Simulation summary

Formula	Symmetry	Case	Theory	Remark	Mean atomic volume [Å^3/atom]	experiment
ScZr2N2	Immm	-	DFT (PBEsol)	-	14.1	-
Ge3Sn3S2Se4	P-3m1	-	DFT (PBEsol)	-	22.9	-
In3GaAlN5	R3m	(10-10) in-plane biaxial strain of +1.5%	HSE06 hybrid DFT	-	13.8	-
ZrNbGaC	P63mc	-	DFT (PBEsol)	-	15.2	-
AgSn2Te3	Immm	+3% uniaxial strain along [010]	HSE06 hybrid DFT	-	29.5	-
BaSr3Ni4Si4	I4mm	pressure: 3 GPa	PET-MAD-S 1.6 (machine-learned potential)	-	20.6	-
calcium metavanadate	C2/m	-	PET-MAD-S 1.6 (machine-learned potential)	-	15.4	-
CsH2P	Amm2	-	r2SCAN meta-GGA	-	22.5	-
TiPdSi	Pnma	-	HSE06 hybrid DFT	-	14.5	-
InGa3P3Sb	P3m1	-	DFT (PBEsol)	-	23.4	-
SiGe	Fmmm	at 2 GPa	Tersoff (force field)	doubtful: it relaxed to a cell whose proportions differ from the given one's by over 8%	22.0	-
Cs2NaMoF6	Fm-3m	-	Hartree-Fock	-	18.8	-
rock-salt indium arsenide	-	-	rev-vdW-DF2	-	23.4	InAs (F-43m): volume = 27.79 Å³/atom (diffraction)
β-zirconium monosilicide	Cmcm	-	HISS	-	17.3	volume = 17.49 Å³/atom (diffraction)
Ti4CN3	I4/mmm	-	DFT (PBEsol)	-	9.4	-
monoclinic As2Se3	P21/c	-2% uniaxial strain along [001]	DFT-LDA	doubtful: it relaxed to a cell whose proportions differ from the given one's by over 8%	22.9	unstrained As2Se3 (P21/c): volume = 25.62 Å³/atom (diffraction)
hexagonal gallium(III) sulfide	-	(0001) in-plane biaxial strain of -2%	DFT (PBEsol)	-	20.6	unstrained Ga2S3 (Cc): volume = 21.34 Å³/atom (294 K, diffraction)
NbTaV	Imma	-	HSE06 hybrid DFT	-	16.8	-
In2Al3AsP4	R3m	-	r2SCAN+SOC	-	23.0	-
Y5SbP4	Immm	-	MACE-MPA-0 (machine-learned potential)	-	24.2	-
In2AlPSb2	P1	-	r2SCAN meta-GGA	-	29.7	-
Hg3S2Se	Cmc21	-	DFT (PBEsol)	-	26.5	-
Ga2B2P3Sb	R3m	-	DFT (PBEsol)	-	17.3	-
ScZrRhCu	F-43m	-	HSE06 hybrid DFT	-	17.3	-